Computed values

DFT (r2SCAN) run on Ag₂In₃ (P-3m1), (0001) face, film thickness 11.7 Å finished: avg. NN distance r_NN = 2.888 Å, z_max − z_min of the slab's atomic positions = 10.45 Å, shortest nearest-neighbor distance = 2.833 Å
DFT (r2SCAN) run on Na₄O₈SSe (F222) finished: average distance between S and its 4 nearest neighbours = 1.487 Å
DFT (PBEsol) run on AgBr₆Cs₂Y (Fm-3m), neutral Csᵢ center, 30-atom simulation cell finished: max. displacement of host atoms = 0.666 Å
DFT (PBEsol) run on HfO₁₃Pb₄Sb₂Sn (Cm) finished: E_f = -1.81 eV/atom
PW91 run on InPd (P4/mmm), Hg_In center, 25% Hg doping, +1% biaxial strain in the (001) plane finished: electronic density of states near the Fermi level (within about 0.4 eV) = 0.416 states/eV per atom
DFT (PBE) run on Ge5C (P-1), neutral Ge vacancy (site 4 of 5), 24-atom cell finished: mean radial shift ⟨Δr⟩ of the defect's first neighbours (negative if inward) = -0.391 Å, max. displacement of host atoms = 0.730 Å
DFT (LDA) run on GeLi₆Pt₆SnZn₂ (Fmm2) finished: average distance between Ge and its 12 nearest neighbours = 2.660 Å
DFT (PBE) run on LiMnS2 (R-3m), (11-20) surface, 5.3 Å film (remark: not the ground state) finished: net magnetization = 1.00 μ_B/atom
DFT (PBE) run on stishovite (SiO2) (P42/mnm) finished: computed band gap = 5.04 eV [experiment: optical gap = 8.75 eV (single crystal, 290 K, optical absorption threshold)]
PBEsol+D3(BJ) run on Ga3NAs2 (P3m1) finished: electronic density of states near the Fermi level (within about 0.2 eV) = 0.096 states/eV per atom
DFT (r2SCAN) run on AlRu₂Ta (P4/mmm), (110) face, film thickness 6.5 Å finished: electronic density of states near the Fermi level (within about 0.2 eV) = 0.664 states/eV per atom
DFT (PBEsol) run on MgZnO2 (Pmn21) finished: computed band gap = 1.71 eV [experiment: Mg0.5Zn0.5O (alloy): band gap = 4.5 eV (film)]
PET-MAD-S 1.6 (machine-learned potential) run on fluorite SrF2 (Fm-3m), (110) surface, 10.0 Å film finished: surface energy γ = 0.67 J/m^2 [experiment: SrF2 (fluorite, Fm-3m): surface energy = 0.42 J/m² (controlled cleavage)]
DFT (PBE) run on Ge₇Sn (Pmm2), Ga_Sn center, substituted fraction x = 1/4 finished: ΔE_sub = -0.08 eV
DFT (PBEsol) run on Cd₃Se₄Zn (Cm) (remark: without LO-TO splitting) finished: ω_max(Γ) = 198 cm⁻¹
DFT (PBE) run on CdCl₆Ti, 2D form finished: CBM depth below vacuum = 5.64 eV